Ti6N2O (P-31m) by hybrid DFT (HSE06) (remark: doubtful: it includes the strain energy of another functional's geometry) → formation energy from the elements -1.58 eV per atom
Al3PSb2 (P3m1, #156) by DFT (r2SCAN) → cell volume per atom 26.3 Å³/atom
Ga4NAs3 (Amm2, #38) by HSE03 → cell volume per atom 19.8 Å³/atom
PdFeOTe (P4/nmm) by DFT (PBEsol) → lattice constant a 3.867 Å, cell length c 8.293 Å, ρ_calc 8.191 g/cm^3, average nearest-neighbor distance ⟨dNN⟩ 2.331 Å, shortest center-to-vertex distance in the Fe coordination polyhedron 1.935 Å, maximum first-shell bond length around iron 1.935 Å
Ti2ZnGe3 (Amm2) by PET-OMAD-S (machine-learned potential) → formation energy from the elements -0.47 eV per atom
PdGaTe4 (P-1, #2) by DFT-LDA → near-Fermi-level density of states (DOS, window half-width ≈ 0.4 eV) 0.481 states/eV per atom
YCoBN (P4/nmm) by hybrid DFT (HSE06) (remark: without LO-TO splitting) → highest optical phonon frequency at Γ 893 cm^-1
ScBiV2O8 (I-4m2) by hybrid DFT (HSE06) → calculated E_gap 3.45 eV
CoNi3Mn2 (P3m1, #156) by HSEsol (remark: doubtful: the cell isn't fully relaxed) → cell volume per atom 12.7 Å³/atom
V3Mo5 (P4/mmm, #123), under biaxial strain of -1.5% in the (001) plane, other dimensions fixed by DFT (r2SCAN) → calculated E_gap 0.00 eV
ReCu4In (F-43m, #216) by hybrid DFT (HSE06) → minimum optical phonon frequency ω_min at the Γ point (imaginary modes negative) 64.84 cm^-1
scrutinyite-type stannic oxide, +5.4% shear deformation between [010] and [100] by DFT (r2SCAN) (remark: without LO-TO splitting) → highest optical phonon frequency at Γ 754 cm^-1 [experiment: unstrained SnO2 (rutile, P42/mnm): highest zone-centre phonon 779.2 cm⁻¹ (powder, Raman)]
Cd2HgZnTe4 (Pm) by hybrid DFT (HSE06) → formation energy from the elements -0.51 eV per atom
GdFClI (R3m, #160) by HISS → largest on-site spin moment 6.962 μ_B
rock-salt indium(II) telluride by N12 → near-Fermi-level density of states (DOS, window half-width ≈ 0.2 eV) 0.488 states/eV per atom, Fermi-surface average of vF 9.510 10⁵ m/s
ZrSnSi2CGe3 (Cm) by hybrid DFT (HSE06) → calculated E_gap 0.00 eV
Al2BP2As (P3m1) by rMS-RPBEl → hole effective mass (harmonic mean over directions) 0.297 m_0
Si5C3 (R3m) by mBEEF → near-Fermi-level density of states (DOS, window half-width ≈ 0.2 eV) 0.152 states/eV per atom
Sc3SeO2 (Immm, #71) by DFT (PBEsol) → minimum optical phonon frequency ω_min at the Γ point (imaginary modes negative) -136.9 cm^-1
Na2Tl3Br5 (C2/m) by GW (G₀W₀@r²SCAN) → calculated E_gap 4.16 eV
cubic calcium zirconium hexafluoride (Fm-3m, #225) by hybrid DFT (HSE06) → cell volume per atom 19.5 Å³/atom
CoPt3Ni4 (P4/mmm, #123) by WC (remark: doubtful: it includes the strain energy of another functional's geometry) → formation energy from the elements -0.04 eV per atom
Hf2N2O (I4/mmm, #139) by CAM-B3LYP → calculated E_gap 6.03 eV
NbRu5 (P-62m, #189) by DFT (PBEsol) → incompressibility 307 GPa
Nb4RuAlN2 (P-6m2) by DFT-LDA (remark: doubtful: it includes the strain energy of another functional's geometry) → formation energy from the elements -0.83 eV per atom
YTiPdCu (F-43m, #216) by DFT (r2SCAN) → cell volume per atom 18.3 Å³/atom
PtLiAgSb (F-43m) by DFT (PBEsol) → minimum optical phonon frequency ω_min at the Γ point (imaginary modes negative) 105.5 cm^-1
YScZn2 (P4/mmm) by r²SCAN+D3(BJ) → ρ0λ within the basal plane 11.42 10⁻¹⁶ Ω m²
Ti5VNiPd (Pmm2, #25), biaxially strained by +3% in the (100) plane by DFT (PBEsol) → near-Fermi-level density of states (DOS, window half-width ≈ 0.2 eV) 1.180 states/eV per atom, E_strain 22.05 meV/atom, avg. in-plane stress (+ = tension) 7.506 GPa
CaMg2Cu3 (P4/mmm) by DFT (r2SCAN) → near-Fermi-level density of states (DOS, window half-width ≈ 0.2 eV) 0.386 states/eV per atom
CaLi2SiSTe3 (Cm) by DFT (PBEsol) → cell volume per atom 25.1 Å³/atom
Be5Pt (F-43m, #216), biaxially strained by -2.4% in the (001) plane by DFT-LDA (remark: doubtful: the gap is so narrow that the bands may be crossed or inverted) → calculated E_gap 0.08 eV